Calculated properties

[r²SCAN] zinc blende BP (space group #216): K0 = 169 GPa; vs observed: bulk modulus = 173 GPa (zinc blende, elastic measurements)
[r²SCAN+rVV10] CsZnPS₄ (space group #82): ΔEf = -0.87 eV/atom
[PBEsol with the coupling to phonons] ScAlB₄ (space group #191): Sommerfeld coefficient = 3.39 mJ/(mol K²)
[r²SCAN] CaMg2GaN3 (space group R3m): ΔEf = -0.85 eV/atom
[r²SCAN, of the electrons alone, at long wavelengths] PbGeBr₂Cl₂ (space group #1): n_max − n_min = 0.327, refractive index = 2.042
[r²SCAN] Ti₄Nb₂O₁₃ (space group #15): calculated density = 4.66 g cm⁻³, decomposition energy (negative if stable) = 20 meV/atom, E_coh = 6.75 eV/atom
[r²SCAN, of the electrons alone, at long wavelengths] Tl4OF2 (space group C2/m): n_max − n_min = 0.096, refractive index = 2.592
[r²SCAN+rVV10] K₂CaH₄ (space group #139): ΔEf = -0.44 eV/atom
[r²SCAN+rVV10] Ba2SbI (space group I41/amd): cell volume per atom = 44.5 Å^3/atom
[perturbation theory (PBEsol)] SmAgSe2 (space group P3m1), temperature: 300, carriers: holes, doping: 19: clamped-ion permittivity ε∞ used for AMSET transport calculations = 9.1
[r²SCAN] Zr₂CoCuSn₂ (space group #156): hyperbolic window width ΔE = 0.00 eV, metric chroma (C*) = 4, lightness L* = 77, a* = -2, b* = 4, fraction of incident solar radiation absorbed by a flat surface = 48 %
[rev-vdW-DF2] Se₅S (space group #13): calculated density = 4.78 g cm⁻³, decomposition energy (negative if stable) = 70 meV/atom